Formula  Space group  System  Method  Theoretical direct gap E_g,dir [eV]  measured
BiSbSe₂I₂  Pmc2₁, orthorhombic  free-standing 2D crystal, 1L nanosheet  HSE06@PBE  2.215  -
(112̄0) Ag₂ClBr surface  R3̄m, rhombohedral  8.1 Å thick  HSE06@PBE  2.484  -
In4AlP5  Imm2  (100) surface, 4.1 Å film  DFT (PBE)  1.911  Al0.2In0.8P (P63mc): band gap 1.8 eV (nanostructure, 300 K, broad cathodoluminescence peak assigned to the shell)
LiAlO2  P41212  (001) surface, 9.4 Å film  LAK  4.431  -
Al2PAs  P3m1  (11-20) surface, 5.9 Å film  HSE06 hybrid DFT  2.126  -
β-InSe  P6₃/mmc, hexagonal  free-standing 2D crystal, 2-layer-thick film  r2SCAN+D3(BJ)  1.478  bulk InSe (P63/mmc): band gap 1.27 eV (300 K, optical absorption)
GeSiO4  Cmmm  -  DFT (PBEsol)  3.119  -
diamond cubic Si  Fd-3m  -  AM05  2.485  smallest direct gap 3.4 eV (300 K)